Computed values

compound  space group  system  lab value  theory  remark  result
Y8ZnSc18N27  P3m1  (20-21) surface  -  r²SCAN  -  surface energy 1.4 J/m2
Na3OBr  Pm-3m  -  -  TDDFT on the F centre (PBE0, in an embedded cluster)  -  mean energy of the F centre's absorption band by TDDFT 2.55 eV; photon energy of the lowest part of the F centre's band by TDDFT 2.55 eV; splitting of the F centre's band by TDDFT 0.00 eV
triclinic Ti11Ba2O24  #1  -  -  r²SCAN  -  formation energy -3.3 eV/atom
Ba16ZrTi7Se32  Cm  -  -  HSEsol  -  theoretical band gap 2.7 eV
trigonal Al2NbTi3 (10-11) surface  #164  -  -  r²SCAN  -  surface energy 2.3 J/m2
monoclinic CsC2N5  #15  potassium interstitial  -  r²SCAN  -  binding energy of one added K atom -0.10 eV; voltage for one added K atom -0.10 V; volume that one added K atom takes up 38.0 Å³; change of the cell's net moment with one K atom added 1 μB
tetragonal BiAsO4  #141  -  BiAsO4 (P21/c): volume = 13.35 Å³/atom (diffraction)  r²SCAN  -  volume 14 Å³/atom
orthorhombic ZnK2Ge2O6  #20  -  -  r²SCAN  -  density 3.78 g/cm³; energy above competing phases -17 meV/atom; cohesive energy 4.45 eV/atom
orthorhombic CuBa2O3  #71  neutral missing oxygen atom, oxygen chemical potential at its upper limit  -  r²SCAN+rVV10  -  formation energy 2.5 eV
tetragonal NiHfSi2 (101) surface  #129  spin-unpolarized  -  r²SCAN  -  work function 4.9 eV
LiNiBO3  P-6  neutral O vacancy, O-rich  -  r²SCAN+U  -  formation energy 6.0 eV
monoclinic Al2Ba3P4  #15  hydrogen interstitial  -  the study of a defect (r²SCAN+rVV10, against HSE06's band edges)  -  defect's formation energy in mid-gap, under the growth that favours it 0.94 eV
rhombohedral Ni2Fe3NbP6O24  #146  -  -  r²SCAN+U  the magnetic order is undecided  net magnetic moment 0.0 μB/atom
TcCo2Al4  R-3m  -  -  r²SCAN  -  volume 14 Å³/atom
Y2CoRu3  R-3m  -  -  r²SCAN+rVV10  -  shear modulus 39 GPa; Young's modulus 107 GPa
Cu3ZrSe3  P-1  -  -  r²SCAN+rVV10  -  density 6.73 g/cm³; energy above competing phases 167 meV/atom; cohesive energy 4.37 eV/atom
cubic TaHoSr2O6  #225  -  -  r²SCAN  -  formation energy -3.4 eV/atom
rhombohedral WSc6O12 (0001) surface  #148  -  -  HSE06, as a correction to r²SCAN  -  ionisation energy by HSE06 7.75 eV; electron affinity by HSE06 3.07 eV
orthorhombic Zn5Ba2Ge3  #72  -  -  r²SCAN+rVV10  -  density 6.43 g/cm³; energy above competing phases 16 meV/atom; cohesive energy 2.93 eV/atom; states at Fermi level 0.30 per eV per atom
monoclinic Ti32C16PN16  #8  spin-unpolarized  -  r²SCAN  -  density 5.08 g/cm³; cohesive energy 6.80 eV/atom; states at Fermi level 0.319 per eV per atom
tetragonal In3BiTe2  #139  -  -  r²SCAN+rVV10  -  elongation of the equilibrium shape 1.1; flatness of the equilibrium shape 1; mean surface energy of the equilibrium shape 0.44 J/m²; formation energy of a 5 nm particle -0.165 eV per atom
triclinic SbTeS2 (011) surface  #1  atoms: as cut  -  band alignment in G0W0 (on r²SCAN's bands)  -  ionisation energy by G0W0 6.32 eV; electron affinity by G0W0 5.09 eV
tetragonal Cu2RbSb2  #139  -  -  r²SCAN+rVV10  -  density 6.41 g/cm³; energy above competing phases 77 meV/atom; cohesive energy 3.10 eV/atom; states at Fermi level 0.30 per eV per atom
HfTiAl  P-3m1  -  -  r²SCAN  -  formation energy -0.3 eV/atom